Simulation summary

HSE06 run on Ba2CuO2F2 in I4/mmm, at 4 GPa finished: calculated electronic band gap = 0.0 eV
GGA-PBEsol run on AlCrNi2C in P4/mmm, no. 123 finished: S-wave velocity of the polycrystalline material = 4.066 km s⁻¹, elastic-constant Debye temperature T_D = 614.6 K
MACE-MPA-0 (machine-learned potential) run on Hf2ZrNbO8 in P-42m, no. 111 (remark: without LO-TO splitting) finished: highest optical phonon frequency at Γ = 682 cm⁻¹
r²SCAN run on LaFe2Ga in P63/mmc, no. 194, collinear AFM, moments changing sign from one (11-20) plane to the next finished: volume per atom = 20 Å3/atom
LDA run on V4Si2CN in P-3m1, no. 164 finished: electronic DOS in a window of about ±0.2 eV centered on the Fermi energy = 0.723 states/eV per atom
BEEF-vdW run on Be4Mg2SeTe5 in Cm, no. 8 (remark: doubtful) finished: hole effective mass (harmonic mean over directions) = 0.399 m_0
AM05 run on Ti2NbSiGe5 in C2, no. 5 finished: electronic DOS in a window of about ±0.2 eV centered on the Fermi energy = 0.339 states/eV per atom
HSE06 run on brannerite-type ZnV2O6 in C2/m, no. 12, +1.5% equibiaxial strain in (010) finished: calculated lowest direct bandgap = 3.746 eV [measured: unstrained ZnV2O6 (C2/m): smallest direct gap 2.6 eV (powder, diffuse reflectance)]
HSE06 run on Mg2SnS4 in I-42m, no. 121 finished: elastic constant C33 = 42.52 GPa, elastic constant C44 = 23.86 GPa, Poisson's ratio (Voigt–Reuss–Hill average) = 0.299, longitudinal wave speed c_L in a polycrystal = 4.243 km s⁻¹, S-wave velocity of the polycrystalline material = 2.271 km s⁻¹, elastic-constant Debye temperature T_D = 256.6 K
r²SCAN run on ZrCoNiZn in F222, +3% biaxial strain in the (110) plane, other dimensions held finished: average distance from each atom to its closest neighbor = 2.670 Å, shortest Co nearest-neighbour distance = 2.670 Å, d_max from Co to its first coordination shell = 2.670 Å
GGA-PBEsol run on B2Se3 in P3121, no. 152 finished: hole effective mass (harmonic mean over directions) = 1.474 m_0
GGA-PBEsol run on Rb4KNaSb2 in P-6m2 finished: calculated lowest direct bandgap = 0.297 eV